Simulation summary

With PBE+SOC, we obtain for AlCNi<sub>3</sub> (space group No. 221) a near-Fermi-level density of states (DOS, window half-width ≈ 0.2 eV) of 0.434 states/eV per atom.
With r2SCAN, we obtain for Cu2SnWO6 (space group R-3) an electron effective mass of 0.94 m_e.
With LDA, we obtain for ordered Cd<sub>0.5</sub>Hg<sub>0.5</sub>Br<sub>2</sub> (space group No. 115) (+0.75% isotropic strain within the (001) plane) a calculated bandgap energy of 1.48 eV.
With SevenNet-l3i5 (machine-learned potential), we obtain for ZnNi (space group No. 166) a ΔE relative to P4/mmm of 103.8 meV/atom.
Calculations on AlGa<sub>2</sub>InO<sub>6</sub> (space group No. 146) (uniaxial [0001] strain of +3%) with PBEsol yield a unit cell dimension a of 5.034 angstrom, a c of 13.98 angstrom, a density of 6.125 g/cm3, an average distance from each atom to its closest neighbor of 1.937 angstrom, a minimum distance from Ga to its nearest neighbors of 1.948 angstrom and a distance from Ga to its farthest first-shell neighbor of 2.134 angstrom.
With PET-MAD-S 1.6 (machine-learned potential), we obtain for CuGe<sub>4</sub>Se<sub>2</sub>Te<sub>3</sub> (space group No. 8) (remark: without LO-TO splitting) a top zone-centre optical mode of 198 cm-1.
Calculations on NiCoSi<sub>4</sub> (space group No. 166) (-0.8% isotropic strain within the (0001) plane) with GFN1-xTB (tight binding) yield a strain energy E<sub>s</sub> of 1.168 meV/atom and a half-trace of the in-plane stress tensor (compression negative) of -1.647 GPa.
With mBJ, we obtain for Ti<sub>3</sub>SrBa<sub>2</sub>O<sub>9</sub> (space group No. 65) (-2% isotropic strain within the (001) plane) a calculated lowest direct bandgap of 2.906 eV.
With LDA, we obtain for Cd<sub>2</sub>PI (space group No. 156) (uniaxial [11-20] strain of +1%) an average volume per atom of 30.3 Å³/atom.
With CHGNet 0.3.0 (machine-learned potential), we obtain for hexagonal barium dichloride (uniaxial [0001] strain of -2%) a strain energy E<sub>s</sub> of 0.820 meV/atom and a uniaxial stress (+ tensile, − compressive) of -0.432 GPa.
Calculations on Ge<sub>6</sub>O (space group No. 162) with LDA yield an average volume per atom of 16.7 Å³/atom.
With MACE-MPA-0 (machine-learned potential), we obtain for Al<sub>4</sub>CuPt<sub>3</sub> (space group No. 146) an incompressibility of 173 GPa.
In the lab, NaLuS2 (R-3m) shows a volume of 21.69 Å³/atom (300 K, diffraction). Calculations on sodium lutetium sulfide (space group No. 166) with PBE yield an average volume per atom of 22.0 Å³/atom.
Calculations on SnSSe (space group No. 9) (+1.6% [010] uniaxial strain, lateral dimensions fixed) with PBE yield a hole effective mass m<sub>h</sub>* harmonically averaged over directions of 0.993 m_e.
With PBE, we obtain for Y2FeAlO6 (space group Fm-3m) (at 10 GPa) a near-Fermi-level density of states (DOS, window half-width ≈ 0.2 eV) of 0.370 states/eV per atom, a degree of spin polarisation around E<sub>F</sub> of -99.99 % and a maximum spin magnetic moment on a single atom of 0.801 Bohr magnetons.
With PBEsol, we obtain for WTeMo<sub>2</sub>O<sub>12</sub> (space group No. 8) (remark: doubtful) a hole effective mass m<sub>h</sub>* harmonically averaged over directions of 1.569 m_e.
With PBE, we obtain for Al<sub>5</sub>Mo (space group No. 182) a near-Fermi-level density of states (DOS, window half-width ≈ 0.4 eV) of 0.198 states/eV per atom.
With SevenNet-0 (machine-learned potential), we obtain for K<sub>4</sub>HBr<sub>3</sub> (space group No. 123) a C44 of 6.45 GPa.
Calculations on SnPbSr<sub>2</sub>O<sub>6</sub> (space group No. 123) with MACE-MPA-0 (machine-learned potential) (remark: without LO-TO splitting) yield a top zone-centre optical mode of 713 cm-1.
With PBE, we obtain for Zr<sub>2</sub>Te<sub>3</sub> (space group No. 148) (+1.5% [0001] uniaxial strain, lateral dimensions fixed) a near-Fermi-level density of states (DOS, window half-width ≈ 0.2 eV) of 0.481 states/eV per atom.
With PBEsol, we obtain for antifluorite dilithium telluride (space group No. 225) (under an applied pressure of 4 GPa) a static k value of 7.3.
Calculations on Hf2ZrTiSi4 (space group Pm) (+4.5% biaxial strain in the (001) plane, other dimensions held) with LDA yield a near-Fermi-level density of states (DOS, window half-width ≈ 0.2 eV) of 0.312 states/eV per atom.
Calculations on MoTaS<sub>4</sub> (space group No. 164) (+0.8% isotropic strain within the (10-10) plane) with PBE+D3(BJ) yield a near-Fermi-level density of states (DOS, window half-width ≈ 0.4 eV) of 0.316 states/eV per atom, a strain energy E<sub>s</sub> of 0.749 meV/atom and a half-trace of the in-plane stress tensor (compression negative) of 1.014 GPa.
With PBE, we obtain for Pt3NiGeSi3 (space group Pm) (remark: doubtful: it includes the strain energy of another functional's geometry) an E<sub>f</sub> of -0.54 eV atom⁻¹.
With GFN1-xTB (tight binding), we obtain for ordered AlP<sub>0.5</sub>As<sub>0.5</sub> (space group No. 156) (-4.5% isotropic strain within the (11-20) plane) a strain energy E<sub>s</sub> of 30.56 meV/atom and a half-trace of the in-plane stress tensor (compression negative) of -4.318 GPa.
Calculations on Ru<sub>3</sub>Re (space group No. 194) (+0.75% isotropic strain within the (10-10) plane) with PBE yield a near-Fermi-level density of states (DOS, window half-width ≈ 0.2 eV) of 0.692 states/eV per atom.
With PBE+U, we obtain for Na4Ti3Mn2O12 (space group P-3) an E<sub>f</sub> of -2.58 eV atom⁻¹.
Calculations on CaLiN (space group No. 62) (+2% isotropic strain within the (001) plane) with GW (G0W0 from PBE) yield a calculated bandgap energy of 2.01 eV.
As measured, GaP (F-43m) has a band gap of 2.25 eV (zincblende, indirect). Calculations on 3C-gallium monophosphide with PBE0@PBE yield a calculated bandgap energy of 2.86 eV.
With PBE, we obtain for ZnMnS<sub>2</sub> (space group No. 164) (constrained to the MnZnSe<sub>2</sub> lattice) a maximum spin magnetic moment on a single atom of 4.371 Bohr magnetons.
With PBEsol, we obtain for ordered K<sub>0.4</sub>Na<sub>0.6</sub>F (space group No. 139) an electron effective mass of 0.58 m_e.
With BLYP, we obtain for a two-dimensional (2D) nanosheet of PtZr<sub>2</sub>Se<sub>6</sub> an IP of 4.98 eV.